DFT results

Crystal & Space group & System & Functional & Remark & Result & observed \\
\hline
BVSe$_{4}$ & Cmmm & at 15 GPa & PBE & - & calculated band gap 0.0 eV & - \\
cubic Cs₂LiSbI₆ & Fm3̄m, cubic & at 6 GPa & r²SCAN & - & calculated smallest direct gap 2.528 eV & - \\
MgZnO$_{2}$ & P4/mmm & - & LDA & - & calculated band gap 1.8 eV & MgZnO2 (alloy, P63mc): band gap = 4.5 eV (film) \\
CoNiF$_{4}$ & Cmmm & - & PBE & doubtful & mean electron effective mass 9.25 m_e & - \\
B1 ZrC & - & - & r²SCAN & - & density of states within about 0.2 eV of the Fermi level 0.131 states/eV per atom & - \\
BaPd$_{2}$PAs & P4/mmm & - & TPSS & doubtful & density of states within about 0.2 eV of the Fermi level 0.407 states/eV per atom & - \\
cubic double perovskite Sr$_{2}$GaSbO$_{6}$ & - & +2% biaxial strain in the (110) plane & HSE06@PBE & - & calculated band gap 2.4 eV & unstrained Sr2GaSbO6 (B-site ordered tetragonal double perovskite, I4/m): band gap = 3.83 eV (powder, 300 K, diffuse reflectance) \\
In5P4As & I-4m2 & - & PBE & - & calculated smallest direct gap 0.218 eV & - \\
GeMo$_{2}$SnTe$_{6}$ & R3 & - & LDA & - & density of states within about 0.2 eV of the Fermi level 1.298 states/eV per atom; largest spin moment on one atom 0.000 μB & - \\
Hg$_{6}$S$_{2}$SeTe$_{3}$ & Cm & +1% biaxial strain in the (001) plane & Stillinger-Weber (force field) & - & volume 30 Å³/atom & - \\
cubic CsPbBr$_{3}$ & Pm-3m & +1.6% uniaxial strain along [111], other dimensions held & GLLB-SC & - & hole mass (harmonic mean over directions) 0.211 m_e & unstrained CsPbBr3 (Pnma): hole mass = 0.26 m_e (angle-resolved photoelectron spectroscopy) \\
AlGa$_{3}$P$_{4}$ & P-43m & - & WC & - & mean electron effective mass 0.31 m_e & - \\
tetragonal PbTiO$_{3}$ & P4mm & +1.6% biaxial strain in the (001) plane & PBEsol+U & - & energy relative to the unstrained cell 4.618 meV/atom; mean in-plane stress, positive in tension 3.859 GPa & - \\
HgZn$_{2}$O$_{3}$ & R3 & +2.4% biaxial strain in the (0001) plane & PBEsol & - & energy relative to the unstrained cell 6.034 meV/atom; mean in-plane stress, positive in tension 3.100 GPa & - \\
Cd4Hg2S5Te & P3m1 & - & PBE & doubtful: the k-mesh, or the interpolation on it, may be too coarse & transverse speed of sound in a polycrystal 1.519 km/s; elastic Debye temperature 168.4 K & - \\
Cr$_{2}$TiS$_{4}$ & C2/m & - & PBEsol & - & volume 16 Å³/atom & - \\
TiTaWN3 & Pm & - & PBEsol & - & volume 10 Å³/atom & - \\
TaNbO5 & Pm & +1.2% biaxial strain in the (001) plane & PBEsol & - & lowest optical phonon at the zone centre (negative if imaginary) -260.7 cm⁻¹ & - \\
In$_{3}$GaSe$_{3}$S & P3m1 & +2% biaxial strain in the (0001) plane & PBE+D3(BJ) & - & strain normal to the (0001) plane -1.302 % & - \\
K$_{4}$ZnP$_{2}$ & R-3m & - & PBEsol & - & lattice constant a 5.577 Å; lattice constant c 25.92 Å; density 2.025 g/cm³; mean distance to the nearest neighbour 2.809 Å; shortest distance from K to its first shell of neighbours 3.207 Å; longest distance from K to its first shell of neighbours 3.880 Å & a = 5.664, c = 26.101 Å (diffraction) \\
HgZn5S6 & P3m1 & - & PBEsol & - & volume 20 Å³/atom & - \\
WRuN$_{2}$ & P6$_{3}$/mmc & - & PET-OMat-S (machine-learned potential) & - & lowest optical phonon at the zone centre (negative if imaginary) 32.70 cm⁻¹ & - \\
GeSb$_{2}$Se$_{2}$Te$_{2}$ & - & sheet, +1.5% uniaxial strain along a shortest lattice vector, other dimensions held & rVV10 & without LO-TO splitting & highest zone-center phonon frequency 179 cm-1 & - \\
Fe2Au3 & I4/mmm & - & r²SCAN & - & net magnetic moment 1.3 μB/atom & - \\
Zn$_{3}$S$_{2}$Se & P3m1 & +1.2% biaxial strain in the (11-20) plane & PBE & doubtful & mean electronic relative permittivity 6.431; long-wavelength refractive index (mean over directions) 2.536 & - \\
SnSe$_{2}$ & - & sheet, +2.4% uniaxial strain in its plane, at right angles to a shortest lattice vector & PBE & - & mean distance to the nearest neighbour 2.743 Å; height between the outermost atoms 3.169 Å; shortest distance from Se to its first shell of neighbours 2.743 Å; longest distance from Se to its first shell of neighbours 2.782 Å; transverse strain in the plane -0.519 % & - \\
8H-SiC & P6$_{3}$mc & -3% uniaxial strain along [0001] & LDA & - & hole mass (harmonic mean over directions) 0.540 m_e; energy relative to the unstrained cell 16.34 meV/atom; uniaxial stress, positive in tension -17.37 GPa & unstrained SiC (α, hexagonal, P63mc): hole mass = 1 m_e \\
InPbAsI$_{2}$ & P-6m2 & on the lattice of YPbAsI2 & rVV10 & - & mean distance to the nearest neighbour 3.088 Å; mean distance from the In site to its 3 nearest neighbours 2.682 Å & - \\
BeZnS2 & P3m1 & -3% biaxial strain in the (0001) plane & HSE06@PBE & - & calculated band gap 3.9 eV & - \\
PbCaTi$_{2}$O$_{6}$ & I-42m & - & LDA & without LO-TO splitting & highest zone-center phonon frequency 817 cm-1 & - \\
wurtzite InN & P6$_{3}$mc & - & r2SCAN0 & - & calculated band gap 1.4 eV & band gap = 0.7 eV (photoluminescence) \\
orthorhombic NaZnHCl₂ & Pmmm, orthorhombic & at 20 GPa & HSE06@PBE & - & calculated smallest direct gap 4.954 eV & - \\